AM05 run on wulfenite (MoPbO4) (space group I4_1/a) finished: elastic stiffness c33 = 89.4 GPa, elastic stiffness c44 = 24.0 GPa, elastic stiffness c66 = 35.8 GPa; vs experimental value: C33 = 92 GPa (wulfenite, 298 K), C44 = 26.7 GPa (single crystal), C66 = 35.4 GPa (experiment of Gabrielyan 1975)
BEEF-vdW run on rock-salt LiBr (space group Fm-3m) finished: elastic stiffness c33 = 43.8 GPa, elastic stiffness c44 = 20.4 GPa, elastic stiffness c66 = 20.4 GPa; vs experimental value: C44 = 19.1 GPa (rock salt, single crystal)
DFT-r2SCAN run on rutile NiF2 finished: elastic stiffness c33 = 223 GPa, elastic stiffness c44 = 44.4 GPa, elastic stiffness c66 = 104 GPa; vs experimental value: C33 = 220.8 GPa (300 K, ultrasonic pulse superposition), C44 = 46.5 GPa (300 K, ultrasonic pulse superposition), C66 = 99.4 GPa (300 K, ultrasonic pulse superposition)
MS2 run on topaz-OH (Al2SiO6H2) (space group Pnma) finished: elastic stiffness c33 = 287 GPa, elastic stiffness c44 = 115 GPa, elastic stiffness c66 = 101 GPa
revPBE run on alpha-Mg3Bi2 (space group P-3m1) finished: elastic stiffness c33 = 63.0 GPa, elastic stiffness c44 = 11.5 GPa, elastic stiffness c66 = 13.6 GPa
optB86b-vdW run on tetragonal Pb2CsBr5 (space group I4/mcm) finished: elastic stiffness c33 = 19.9 GPa, elastic stiffness c44 = 11.0 GPa, elastic stiffness c66 = 17.7 GPa
vdW-DF2 run on AlLiSi2O6 (space group C2/c) finished: elastic stiffness c33 = 250 GPa, elastic stiffness c44 = 95.7 GPa, elastic stiffness c66 = 56.1 GPa
revPBE run on zircon-type TmPO4 finished: elastic stiffness c33 = 351 GPa, elastic stiffness c44 = 72.6 GPa, elastic stiffness c66 = 22.3 GPa; vs experimental value: C44 = 67 GPa (zircon, earlier measurement), C66 = 16 GPa (zircon, earlier measurement)